PBEsol run on La1 O4 Ta1 (Cmc2_1), Hf(Ta), 1 in 4 finished: lattice constant a = 3.962 Å, lattice constant b = 14.74 Å, lattice constant c = 5.622 Å, mean distance from the doped site to its 6 nearest neighbours = 2.055 Å, change in volume per atom = 1.328 %
WC run on hexagonal Na3Bi (P6_3/mmc), (0001) facet, 4.8 Å film (remark: doubtful: it includes the strain energy of another functional's geometry) finished: surface energy = 0.28 J/m2
HSE06@PBE run on MgO (Fm-3m), Zn substituting for Mg, 1 in 27 finished: computed widest gap near the Fermi level = 6.415 eV, computed gap between filled and empty levels = 6.415 eV; vs lab value: undoped MgO (Fm-3m): band gap = 7.8 eV
r2SCAN run on Nb1 P1 (I4_1md), Ta(Nb), 1 in 18 finished: substitution energy = 0.16 eV
PBEsol run on Fe1 Mn1 Pd1 Si1 (F-43m) finished: energy of formation = -0.28 eV/atom
PBE run on Ge1 Mo1 Si3 W1 (Cm), As(Ge), 25% As finished: density of states within about 0.4 eV of the Fermi level = 0.182 states/eV per atom
PBEsol run on Ge1 Li2 O5 Ti1 (P4/nmm), Bi(Ge), 1 in 4 finished: net spin moment of the cell = 1 μB, largest spin moment on one atom = 0.159 μB
r2SCAN run on Na3Y3Se2S4 (P-1) finished: hole mass (harmonic mean over directions) = 0.589 m_e, highest zone-centre vibration of the computed cell = 266.0 cm⁻¹, energy of mixing from NaYS2 and NaYSe2 in the R-3m structure = 5.139 meV/atom
PBEsol run on Al1 Co2 Fe1 (P4/mmm) (remark: doubtful: it includes the strain energy of another functional's geometry) finished: energy of mixing from CoFe and CoAl in the Pm-3m structure = 6.984 meV/atom
vdW-DF2 run on ordered GaTe0.75S0.25 (P3m1), V(S)⁰, 32-atom cell finished: computed widest gap near the Fermi level = 0.214 eV, computed gap between filled and empty levels = 0.000 eV
r2SCAN run on H1 Ti1 (Fm-3m), Fe(Ti), 1 in 16 finished: density of states within about 0.4 eV of the Fermi level = 0.694 states/eV per atom, spin polarisation near the Fermi level = -1.65 %, net spin moment of the cell = 1.472 μB, largest spin moment on one atom = 2.631 μB
HSE06@PBE run on C2 Hf1 Si1 (P3m1), (11-20) facet, 6.7 Å film finished: computed smallest direct gap = 1.946 eV